Simulation summary

crystal	symmetry	system	measured	method	remark	volume per atom [Å³ per atom]
NbCo4Al	F-43m, #216	-	-	PBEsol	-	11.8
Ba3Fe2PbO9	P-3m1, #164	-	-	PBEsol	not the ground state	13.1
MnMo7	P4/mmm, #123	-0.8% biaxial strain in the (100) plane	-	PBEsol	-	14.7
V6O	P-31m, #162	-	-	PET-OMat-S (machine-learned potential)	-	15.8
alpha-SnO	P4/nmm, #129	-2.4% uniaxial strain along [110]	unstrained SnO (P4/nmm): volume = 17.46 Å³/atom (diffraction)	HSE06+D3(BJ)	-	16.3
GeSe2	P2_1/c, #14	-	-	rev-vdW-DF2	-	28.0
MgNi2B2	I4/mmm, #139	-	-	TM	-	9.7
CaAg2GeS4	I-42m, #121	-1.5% uniaxial strain along [001]	-	PET-MAD-S 1.6 (machine-learned potential)	-	21.5
palmierite-type Ba3Nb2O8	R-3m, #166	-	volume = 17.29 Å³/atom (diffraction)	MS1	-	17.7
Ba3In2As2P2	Cm, #8	-	-	r2SCAN	-	31.0
LaSeH	P-6m2, #187	-	-	SCAN	-	19.9
ZnPbHg6Te8	Pm, #6	-	-	PBEsol	-	34.9
Ta2Ru4CoNi	P4/mmm	-2% uniaxial strain along [001]	-	CHGNet 0.3.0 (machine-learned potential)	doubtful: it relaxed to a cell whose proportions differ from the given one's by over 8%	14.2
C3H12GaN	R3m, #160	-	volume = 9.78 Å³/atom (150 K, diffraction)	r2SCAN+D3(BJ)	-	9.0
BaRh3Cd2	P6/mmm, #191	-	-	r2SCAN	-	20.5
MnOsSi2	P2_1, #4	-	-	PBEsol	-	12.2